Calculated properties

RbCuAg2TeSe (Cm) was studied in DFT-LDA, where its mean atomic volume equals 28.6 Å3/atom.

As measured, BaMn2Bi2 (ThCr2Si2-type tetragonal, I4/mmm) at ambient pressure has a = 4.49, c = 14.687 Å (300 K, powder XRD). Within r²SCAN, BaMn2Bi2 (I4/mmm) (under an applied pressure of 0.5 GPa) is found to have a lattice constant a of 4.492 Å, a unit cell dimension c of 14.68 Å, a crystallographic density D_x of 7.461 g/cm³, an average nearest-neighbor distance of 3.010 Å, a smallest first-neighbour distance of manganese of 2.831 Å and a maximum first-shell Mn–neighbour separation r_max of 3.176 Å.

In2Al2PSb3 (P-4m2) was studied in HSE (remark: without LO-TO splitting), where its highest phonon wavenumber at q = 0 (without LO–TO splitting) equals 341 cm⁻¹.

Within Stillinger-Weber (force field), ordered Cd0.5Zn0.5S0.5Se0.5 (Pmm2) is found to have a mean atomic volume of 23.7 Å3/atom.

Within PBEsol+D3(BJ), GaB3N2P2 (Imm2) is found to have a m_h* (harmonic average over directions) of 1.328 m₀.

SrMgAg (I4/mmm) was studied in LDA+SOC, where its D(E) averaged from about 0.2 eV below to about 0.2 eV above E_F equals 0.704 states/eV per atom.

Within PBEsol+D3, CaClI (C2/m) (under an applied pressure of 0.5 GPa) is found to have a lowest zone-center optical phonon frequency (negative if imaginary) of 39.63 cm⁻¹.

Within rVV10, Bi2Te3-type In2Te3 (R-3m) (+3% uniaxial strain along [11-20]) (remark: without LO-TO splitting) is found to have a highest phonon wavenumber at q = 0 (without LO–TO splitting) of 130 cm⁻¹.

Within HSE12s+SOC, TaPd5 (Cmmm) (+0.8% biaxial strain in the (010) plane) is found to have a computed bandgap energy of 0.00 eV.

ordered Mg0.75Cd0.25Te0.25S0.75 (R3m) (uniaxial strain ∥ [11-20]: -0.5%) was studied in r2SCAN50, where its computed direct band gap equals 4.930 eV.

Ag2SeS (Cm) was studied in DFT-LDA (remark: doubtful: it relaxed to a cell whose proportions differ from the given one's by over 8%), where its mean atomic volume equals 18.2 Å3/atom.

Within vdW-DF2, RbOsF6 (R-3m) (remark: without LO-TO splitting) is found to have a highest phonon wavenumber at q = 0 (without LO–TO splitting) of 620 cm⁻¹.

Within r²SCAN, ordered CuGa0.25Al0.75 (P4/mmm) is found to have a ΔE_f of -0.12 eV/atom.

Within PET-MAD-S 1.6 (machine-learned potential), La4ZnIn (P4/mmm) is found to have a lowest zone-center optical phonon frequency (negative if imaginary) of 15.47 cm⁻¹.

Al2MoNi (Cmmm) was studied in r²SCAN, where its lattice constant a equals 3.918 Å, its b-axis length equals 3.915 Å, its unit cell dimension c equals 6.993 Å, its crystallographic density D_x equals 6.458 g/cm³, its average nearest-neighbor distance equals 2.540 Å and its average distance between Al and its 14 nearest neighbours equals 2.788 Å.

Experiment gives Ti2CGe (P63/mmc) a resistivity of 30 μΩ cm (211 MAX phase, 300 K). Within GGA-PBEsol, Ti2CGe MAX phase (P63/mmc) is found to have an electrical resistivity at 300 K of 16.0 μΩ·cm.

Ca2GeSe3 (P-3m1) was studied in PET-OMAD-S (machine-learned potential) (remark: without LO-TO splitting), where its highest phonon wavenumber at q = 0 (without LO–TO splitting) equals 250 cm⁻¹.

Measurements on NbRu (P4/mmm) find a volume of 15.21 Å³/atom (diffraction). Within r²SCAN, NbRu (Cmmm) is found to have a mean atomic volume of 15.8 Å3/atom.

Cr3Mo2WB6 (C2) was studied in RPA@r2SCAN, where its ΔE_f equals -0.46 eV/atom.

Within r²SCAN, Zr2WC2 (R3m) is found to have a D(E) averaged from about 0.2 eV below to about 0.2 eV above E_F of 0.306 states/eV per atom.

ScZrN (P-6m2) (-0.75% biaxial strain parallel to (11-20)) was studied in HSEsol, where its mean atomic volume equals 15.3 Å3/atom.

Within PET-MAD-S 1.6+D3(BJ) (machine-learned potential), LaCl2Br (R-3m) is found to have a mean atomic volume of 27.2 Å3/atom.

Within SCAN, TiAu (P4/mmm) (remark: doubtful: it relaxed to a cell whose proportions differ from the given one's by over 8%) is found to have a basal-plane resistivity scaling figure of merit (ρ_0λ) of 5.109 10⁻¹⁶ Ω m² and a (ρλ)_c of 7.193 10⁻¹⁶ Ω m².

TiNbNi2Zn2 (P-3m1) was studied in r²SCAN, where its basal-plane resistivity due to electron-phonon scattering at 300 K equals 26.08 μΩ·cm, its c-axis resistivity due to electron-phonon scattering at 300 K equals 12.34 μΩ·cm, its electron-phonon coupling strength λ equals 0.300 and its mean free path of electrons at 300 K equals 7.072 nm.

As measured, unstrained Ba2LaNbO6 (C2/m) has a volume of 15.61 Å³/atom (300 K, diffraction). Ba2LaNbO6 (C2/m) (+1% uniaxial strain along [010]) was studied in r²SCAN, where its mean atomic volume equals 16.3 Å3/atom.

Cu4Sb (I4/m) was studied in DFT-LDA, where its ΔE_f equals 0.14 eV/atom.

Within DFT-LDA, MgZn5Te6 (P-31m) (remark: doubtful: the cell and its end members may not have kept one structure) is found to have a mixing enthalpy with respect to P63/mmc MgTe and P63/mmc ZnTe of 18.36 meV per atom.

Within r2SCAN+SOC, Zr2Ag2AlGa (P-6m2) (remark: doubtful: it includes the strain energy of another functional's geometry) is found to have a mixing enthalpy with respect to P-6m2 ZrAgAl and P-6m2 ZrAgGa of 0.465 meV per atom.

MgTiAgIn (P4mm) was studied in PET-OMat-S (machine-learned potential), where its lowest zone-center optical phonon frequency (negative if imaginary) equals 81.73 cm⁻¹.

MgCdZnS3 (Cm) was studied in HSEsol, where its computed direct band gap equals 2.988 eV.

ZrGe (F-43m) was studied in HSE (remark: doubtful: it includes the strain energy of another functional's geometry), where its ΔE_f equals 0.21 eV/atom.

Within OFR2, MgSn5 (P-62m) is found to have a D(E) averaged from about 0.2 eV below to about 0.2 eV above E_F of 0.494 states/eV per atom.